Calculated properties

Task: estimate the DFT (r2SCAN) result for Cd₅S₃Se₂(1 0 0) (I-4m2) (slab thickness = 6.3 Å).
Answer: electron affinity 3.98 eV

Q: What does DFT (PBEsol) give for the (010) surface of HfGeO4 (Cmmm) (6.7 Å film)?
A: The calculated band gap is 1.85 eV.

Task: estimate the DFT (PBEsol) result for a neutral O vacancy (site 2 of 4) in K3Ta2NbO9 (P4/mmm) (30-atom cell) (remark: doubtful: the moment doesn't fit the electron count, so bands are partly filled on this k-mesh).
Answer: calculated widest gap near the Fermi level 1.764 eV and calculated gap between filled and empty levels 0.000 eV

Task: estimate the WC result for the point defect Ga_Zn in CdZnSSe (P3m1) (1/9 substitution).
Answer: calculated widest gap near the Fermi level 0.320 eV and calculated gap between filled and empty levels 0.000 eV
Experimentally, Cd0.5Zn0.5S0.5Se0.5 (wurtzite, P63mc) has a band gap of 2.43 eV (film, 300 K, optical transmission).

Task: estimate the HSE06@PBE result for LuAP (Imma).
Answer: calculated band gap 6.41 eV

Task: estimate the DFT (LDA) result for Ti3ZrS8 (P2/m).
Answer: density of states within about 0.4 eV of the Fermi level 0.205 states/eV per atom

Task: estimate the DFT (PBEsol) result for K₃Na₂Cl₅(1 0 0) (Immm) (slab thickness = 6.2 Å).
Answer: ionization potential 5.70 eV

Task: estimate the PET-MAD-S 1.6 (machine-learned potential) result for MgZn2-type YRe₂.
Answer: formation energy -0.25 eV/atom
Measurements on YRe2 (P63/mmc) find a formation enthalpy of -32.45 kcal/mol (298 K).

Task: estimate the vdW-DF-cx result for the point defect Se_Hg⁰ (next to 1 S and 3 Se) in Cd₄Hg₂SSe₅ (P3m1) (pure-element reservoirs, 36-atom supercell) (remark: doubtful: it includes the strain energy of another functional's geometry).
Answer: formation energy 1.78 eV

Q: What does DFT (PBEsol) give for potassium iodide(0 0 1) (Fm-3m) (slab thickness = 17.5 Å)?
A: The ionization potential is 5.72 eV.
Measurements on KI (Fm-3m) find an ionisation energy of 7.19 eV (photoelectric threshold).

Q: What does DFT (r2SCAN) give for NiAs-type SnCu(10-10) (P6₃/mmc) (slab thickness = 10.7 Å)?
A: The work function is 4.48 eV.

Task: estimate the DFT (r2SCAN) result for the point defect N_C in Zr₂CSn MAX phase (P6₃/mmc) (1/8 substitution) (remark: doubtful: it includes the strain energy of another functional's geometry).
Answer: substitution energy -1.52 eV

Task: estimate the DFT (PBEsol) result for a (110)-oriented slab of MgZnO₂ (approximately 8 Å thick, {100} in cubic notation, with tin replacing the outermost zinc).
Answer: electron affinity 2.80 eV

Q: What does PBE+D3(BJ) give for a sheet of HfSTe (P3m1) (2 layers)?
A: The cleavage energy is 0.45 J/m2.

Task: estimate the DFT (PBEsol) result for the point defect P_S (next to 1 Ni) in Ni₃Cd₃S₄ (Pm) (25% P-doped).
Answer: density of states within about 0.4 eV of the Fermi level 0.491 states/eV per atom

Task: estimate the MACE-MPA-0 (machine-learned potential) result for Cu₂NiSn (Cmcm).
Answer: formation energy -0.07 eV/atom
When Cu2NiSn (alloy, Fm-3m) is measured, the formation enthalpy is -56.39 kJ/mol, or -0.1461 eV/atom (298 K, tin solution drop calorimetry).

Q: What does DFT (PBEsol) give for zinc-blende cadmium sulfide(1 1 0) (F-43m) (slab thickness = 12.4 Å)?
A: The ionization potential is 5.98 eV.
Experimentally, CdS (phase not stated) has an ionisation energy of 6.7 eV (single crystal, (110) face, 1x1 surface).

Task: estimate the DFT (r2SCAN) result for S substituting for N (next to 3 Al and 1 Ga) in InGa3Al2N6 (Cm) (1 in 18).
Answer: calculated widest gap near the Fermi level 1.992 eV and calculated gap between filled and empty levels 0.000 eV

Task: estimate the DFT (PBEsol) result for HfZrTi₂O₈ (Pm).
Answer: volume 18.4 Å³/atom

Q: What does DFT (PBEsol) give for the (110) surface of FeNiP4 (P2/m) (10.0 Å film) (remark: doubtful)?
A: The mean distance to the nearest neighbour is 2.166 Å, the distance between the film's outermost nuclei is 8.058 Å and the shortest distance between two atoms is 2.090 Å.

Q: What does DFT (LDA) give for WNb(1 0 0) (Cmmm) (slab thickness = 9.6 Å)?
A: The surface energy is 3.77 J/m2.

Task: estimate the hybrid DFT (HSE06) result for the (001) surface of KH (Fm-3m) (22.4 Å film).
Answer: ionization potential 4.59 eV

Q: What does PBE0@PBE give for rhombohedral indium oxide(0001) (slab thickness = 4.9 Å)?
A: The calculated smallest direct gap is 3.396 eV.
Experiment gives bulk In2O3 (Ia-3) a band gap of 2.6 eV.

Task: estimate the DFT (LDA) result for the (10-10) surface of cinnabar (HgS) (P3221) (8.3 Å film) (remark: doubtful: it includes the strain energy of another functional's geometry).
Answer: surface energy 0.75 J/m2